BaCa2O9Sn3 (P4/mmm, #123) by LDA -> volume 13.1 Å³ per atom
hcp Li (P6_3/mmc, #194), under uniaxial strain of -1% in the [11-20] direction by MEAM (force field) (remark: without LO-TO splitting) -> highest zone-center phonon frequency 253 cm⁻¹
B20 GeRu by SevenNet-l3i5 (machine-learned potential) -> volume 14.7 Å³ per atom
zinc-blende SZn (F-43m, #216), under uniaxial strain of -2% in the [111] direction by Stillinger-Weber (force field) -> volume 19.7 Å³ per atom [observed: unstrained SZn (F-43m): volume = 20.51 Å³/atom (diffraction)]
WMoS4 (P-6m2) by GFN1-xTB (tight binding) (remark: doubtful: it relaxed to a cell whose proportions differ from the given one's by over 8%) -> mean electron effective mass 0.85 electron masses
ordered NaTa0.5Nb0.5Se3 (Fm-3m, #225), external pressure of 4 GPa by PBEsol -> volume 24.2 Å³ per atom
Fe2HfO6Zn (R3, #146) by PBE (remark: without LO-TO splitting) -> highest zone-center phonon frequency 627 cm⁻¹
Ge2N4Si (I-42d, #122), biaxial ε_∥ = -1.5%, (100) plane by PET-OMAD-S (machine-learned potential) -> volume 10.6 Å³ per atom